Computed values

Experimentally, ZnS (F-43m) has a band gap of 3.66 eV (zincblende, 300 K, direct).
Q: What does hybrid DFT (HSE06) give for zinc-blende ZnS (space group F-43m)?
A: The theoretical E_gap is 3.39 eV.

Q: What does DFT (PBEsol) give for ZrIn2Ga (space group I4/mmm) (under 0.5 GPa pressure)?
A: The theoretical E_gap is 0.00 eV.

In experiments on Al3GaO6 (alloy, R-3c), the band gap is 7.88 eV (film, XPS energy-loss onset).
Task: estimate the rSCAN result for Al3GaO6 (space group Pc).
Answer: theoretical E_gap 5.27 eV

Task: estimate the HSE12s+SOC result for ZrAuZn4 (space group P6/mmm) ((11-20)-plane biaxial strain: +1.6%).
Answer: theoretical E_gap 0.00 eV